Computed values

When WC-type WN is calculated with DFT-LDA, the lowest q = 0 optical phonon frequency ν_opt (minus sign if imaginary) is 488.0 cm⁻¹.

We ran DFT (PBE) on HfTa5N6 in P-6m2 (remark: doubtful: it includes the strain energy of another functional's geometry) and found that its E_f is -1.13 eV/atom.

When ThBiTe in P4/nmm is calculated with PET-OMat-S (machine-learned potential), the E_f is -0.90 eV/atom.

When ZnO in F-43m is calculated with GW (G0W0@LDA), the computed energy gap is 2.23 eV. As measured, it has a band gap of 3.27 eV (zinc blende).

When MgCdZn2O4 in Pmm2 is calculated with r2SCAN meta-GGA, the m_e* is 0.22 m_0.

We ran RPBE on GaAlP2 in P3m1 (P3m1 order with 25% unlike pairs) and found that its atomic volume is 21.6 Å3/atom.

When YNi2B2C in I4/mmm is calculated with DFT (PBE), the cell parameter a is 3.546 Å, the lattice constant c is 10.40 Å, the D_calc is 6.093 g/cm3, the mean nearest-neighbour (NN) spacing is 1.861 Å, the shortest Y–neighbor distance in the first coordination shell is 2.507 Å and the distance from yttrium to the furthest atom in its first coordination sphere is 2.507 Å. Experiment gives it a = 3.526 Å (diffraction).

We ran DFT (PBEsol) on BaSrTi2O6 in Pmm2 (uniaxially strained by +0.75% along [100]) and found that its atomic volume is 12.3 Å3/atom.